MnTiBaP$_{2}$O [No. 47]
functional: PBEsol
formation energy: -1.4 eV per atom

RuAl$_{2}$ intermetallic [No. 70]
functional: HSE06
calculated band-gap energy: 0.6 eV
experiment: band gap 0.3 eV (polycrystal, 95% dense, Arrhenius fit of resistivity above 500 K)

Ti$_{4}$WNi$_{3}$ intermetallic [No. 123]
functional: vdW-DF3-opt2
mean density of states in a window of roughly ±0.2 eV centred on E$_{F}$: 1.233 states/eV per atom

As2SnSe5 [P1], on the lattice of Sb2SnSe5
functional: rVV10
calculated direct band gap: 0.874 eV

GeSi3 [R-3], +1% biaxial strain in the (0001) plane, other dimensions held
functional: GFN1-xTB (tight binding)
mean density of states in a window of roughly ±0.2 eV centred on E$_{F}$: 0.129 states/eV per atom
elastic strain energy: 1.908 meV/atom
average in-plane stress (tensile positive): 1.458 GPa

LiZnPtSn [F-43m]
functional: PET-OMAD-S (machine-learned potential)
VRH shear modulus G: 23.50 GPa
isotropic Young's modulus in the Voigt–Reuss–Hill (VRH) scheme: 65.65 GPa
C11: 112.0 GPa
C12: 103.2 GPa
C44: 58.86 GPa
Poisson's ratio (Voigt–Reuss–Hill average): 0.397

MgCdSn$_{2}$P$_{4}$ (magnesium cadmium tin phosphide) [No. 82]
functional: PBEsol
atomic volume: 25 Å3/atom

CuPdAsO [No. 129]
functional: r2SCAN
atomic volume: 16 Å3/atom

AgCuAu$_{2}$Ba$_{4}$As$_{4}$ [No. 44]
functional: HSEsol
atomic volume: 26 Å3/atom

In$_{2}$AlGaSe$_{4}$ (indium aluminum gallium selenide) [No. 121]
functional: HSE06
calculated band-gap energy: 0.3 eV

K$_{2}$TaNbO$_{6}$ (potassium tantalum niobium oxide) [No. 44], +1% equibiaxial strain in (010)
functional: r2SCAN
remark: without LO-TO splitting
ω$_{max}$(Γ): 906 1/cm

Mg$_{6}$Tl$_{2}$N (magnesium thallium nitride) [No. 225]
functional: r2SCAN
formation energy: -0.3 eV per atom

BaLaCu$_{4}$ intermetallic [No. 191]
functional: SG4
remark: without LO-TO splitting
ω$_{max}$(Γ): 173 1/cm

BeCdSe$_{2}$ (beryllium cadmium selenide) [No. 122]
functional: PBEsol
orientationally averaged electronic relative permittivity ε$_{r}$,∞: 6.986
isotropically averaged refractive index n(λ → ∞): 2.643
double refraction (n$_{e}$ − n$_{o}$): -0.102

BaTeSe2 [P4mm], -2% biaxial strain in the (001) plane
functional: WC
elastic strain energy: 11.64 meV/atom
average in-plane stress (tensile positive): -3.142 GPa

half-Heusler TiIrAs [F-43m], at 2 GPa
functional: r2SCAN
min. optical phonon freq. at Γ (imag. as negative): 205.0 1/cm